Simulation summary

Crystal  Space group  System  lab value  Method  Remark  Result
Al6Sb4AsP  C222  -  -  MACE-MPA-0+D3(BJ) (machine-learned potential)  -  average volume per atom 26 A^3/atom
ThSb2  -  (100)-oriented film, around 9 angstroms thick, outermost antimony swapped out for phosphorus  -  PBEsol  -  work function Φ 4.5 eV
Ba3Sr2Ta2Nb2O15  P3m1  -  -  SevenNet-l3i5+D3(BJ) (machine-learned potential)  -  enthalpy of formation -3.0 eV/atom
KTaO3  P4/mmm  neutral O vacancy defect (site 1 of 2), -1% biaxial strain in the (001) plane, 30-atom supercell  -  PBE  -  average nearest-neighbor outward relaxation at the defect site 0.048 Å; maximum host-atom displacement 0.093 Å
Co  Fd-3m  (001) surface plane, slab thickness = 5.9 Å  Co (Fm-3m): mean surface energy = 2.282 J/m² (high temperature, near melting point)  PBEsol  -  surface energy per unit area 2.8 J/m^2
Mo2Se3Te  -  sheet  -  GLLB-SC  -  effective mass of electrons 0.54 m_e
Ca2PI  R-3m  -  -  PET-MAD-S 1.6 (machine-learned potential)  -  enthalpy of formation -1.7 eV/atom
Al5In3O12  P1  -  -  PBE  -  mean interatomic distance between aluminum and its 6 nearest neighbouring atoms 1.963 Å
Ti2CuAl3  Cm  Zn dopant on an Al site (next to 4 Al, 2 Cu and 6 Ti), 16.7% Zn doping  -  LDA  -  N(E) within ~0.4 eV of E_F 0.787 states/eV per atom
2H-CuScO2  -  (11-20) surface plane, slab thickness = 6.4 Å  -  PBEsol  -  electron affinity (EA) 2.2 eV
InGaP2  P3m1  (11-20) surface, 6.0 Å film  -  PBEsol  -  average distance from each atom to its closest neighbor 2.380 Å; slab thickness d between the centres of the outermost atoms 4.547 Å; minimum nearest-neighbour distance 2.302 Å
ZrTi2N3  I4/mmm  Hf dopant on a Zr site, 1-in-5 replacement  -  optB88-vdW  -  N(E) within ~0.4 eV of E_F 0.396 states/eV per atom
MnAl  P4/mmm  (110) surface plane, slab thickness = 11.6 Å  -  PBEsol  -  surface energy per unit area 2.2 J/m^2
Ga5ScN6  R3  neutral N self-interstitial, vs. pure elements, 24 atoms/cell  -  PBEsol  -  defect formation enthalpy ΔH_f 3.2 eV
CuAl3  Pm-3m  (111) surface, 11.2 Å film  -  PBEsol  -  work function Φ 4.0 eV
Cs2MgAsI  Cc  -  -  LDA  -  length of lattice vector a 10.41 Å; lattice parameter b 14.78 Å; c 6.937 Å; density 4.101 g/cm3; average distance from each atom to its closest neighbor 3.032 Å; mean interatomic distance between arsenic and its 2 nearest neighbouring atoms 2.523 Å
GeSb2Te4  -  neutral Sb on the Ge site in a sheet, 28 atoms/cell  -  PBE  -  calculated maximum bandgap in the neighbourhood of the Fermi energy 0.459 eV; calculated energy gap between occupied and unoccupied states 0.000 eV
NaCrSe2  R-3m  (11-20) surface plane, slab thickness = 3.8 Å  -  PBE  -  average distance from each atom to its closest neighbor 2.545 Å; slab thickness d between the centres of the outermost atoms 2.233 Å; minimum nearest-neighbour distance 2.416 Å
rutile-type SiO2  -  (110) surface plane, slab thickness = 11.9 Å  SiO2 (amorphous): ionisation energy = 9.4 eV  PBE  -  VBM depth below vacuum 8.0 eV
RuPd2NiGe2  P-4m2  neutral Ge vacancy defect, 24 atoms/cell  -  LDA  -  N(E) within ~0.4 eV of E_F 0.707 states/eV per atom
ordered HgS0.5Te0.5  P3m1  -  -  PBE  -  calculated E_g 0.0 eV
Sr3CaSi8  R32  neutral Si vacancy (site 1 of 2), 24-atom cell, from the pure elements  -  LDA  doubtful: it includes the strain energy of another functional's geometry  defect formation enthalpy ΔH_f 1.4 eV
CoNi2Al3  Cmmm  neutral Al vacancy defect (next to 2 Co and 6 Ni), 24 atoms/cell  -  PBE  -  N(E) within ~0.4 eV of E_F 0.597 states/eV per atom; spin polarization near the Fermi level -0.01 %; largest local magnetic moment (spin contribution) 0.038 μB
NbWMo2  Cmmm  -  -  PET-OMat-S (machine-learned potential)  -  Voigt–Reuss–Hill shear modulus 97.13 GPa; modulus of elasticity (Hill average) 256.9 GPa; Poisson's ratio (Hill) 0.323; longitudinal wave velocity of the polycrystalline aggregate 5.599 km s⁻¹; polycrystalline transverse sound velocity 2.866 km s⁻¹; Debye temperature Θ_D from the average sound velocity 375.8 K
SrCdZnAs2  P3m1  (11-20) surface plane, slab thickness = 6.5 Å  -  PBEsol  -  average distance from each atom to its closest neighbor 2.626 Å; slab thickness d between the centres of the outermost atoms 4.793 Å; minimum nearest-neighbour distance 2.468 Å
Si2CGe  Pmc21  (110) surface plane, slab thickness = 12.0 Å  -  PBE+D3  -  calculated E_g 0.9 eV
SnAl2GeO6  R3  -  -  SevenNet-0 (machine-learned potential)  -  bulk modulus 158 GPa
LaIrGe3  I4mm  (100) surface plane, slab thickness = 4.5 Å  -  r2SCAN  -  N(E) within ~0.2 eV of E_F 0.641 states/eV per atom
ZrS3  P21/m  -  density = 3.66 g/cm³ (monoclinic, 298 K), a = 5.12, b = 3.62, c = 8.98 Å (powder X-ray diffraction, on the paper's own axes)  PBE+D3(BJ)  -  density 3.843 g/cm3; average distance from each atom to its closest neighbor 2.338 Å; length of lattice vector a 5.084 Å; lattice parameter b 3.609 Å; lattice angle β of the conventional cell 97.02 degrees; mean interatomic distance between zirconium and its 8 nearest neighbouring atoms 2.625 Å
GeSi2N4  Imma  -  -  PBE0@PBE  -  calculated maximum bandgap in the neighbourhood of the Fermi energy 3.845 eV; calculated energy gap between occupied and unoccupied states 3.845 eV
Sc2O3  R-3c  (0001) surface plane, slab thickness = 7.1 Å  -  PBE  doubtful: it includes the strain energy of another functional's geometry  surface energy per unit area 1.3 J/m^2
AlSb  F-43m  (110) surface, 4.4 Å film  ionisation energy = 5.22 eV ((110) face)  PBEsol  -  VBM depth below vacuum 5.2 eV